First-principles data

| crystal | symmetry | functional | mean atomic volume [Å^3/atom] | observed |
|---|---|---|---|---|
| SmMgCuAs2 | P3m1 | r²SCAN | 21.9 | - |
| Zn₂AlTeCl₅ | P1, no. 1 | r2SCAN+rVV10 | 27.2 | - |
| KVMoO₆ | Pnma, no. 62 | r2SCAN+rVV10 | 13.9 | - |
| NaMgPtH₆ | F4̄3m, no. 216 | r²SCAN | 8.8 | - |
| Pb₂DyTaO₆ | Pnma, no. 62 | r²SCAN | 15.0 | - |
| NiCoTi₂O₆ | R3, no. 146 | r2SCAN+U | 10.2 | - |
| calcite-type GaBO3 | R-3c | r²SCAN | 8.6 | volume = 8.53 Å³/atom (100 K, diffraction) |
| half-Heusler MgPdSb | - | GGA-PBEsol | 20.5 | - |
| Rb₂PdBr₄ | P4/mmm, no. 123 | r2SCAN+rVV10 | 35.9 | - |
| YPd₂Al | P6₃/mmc, no. 194 | r²SCAN | 18.7 | - |
| Ca₂N | P6₃/mmc, no. 194 | r2SCAN+rVV10 | 24.0 | Ca2N (R-3m): volume = 24.02 Å³/atom (298 K, diffraction) |
| KLiBe2F6 | P3 | r2SCAN+rVV10 | 16.4 | - |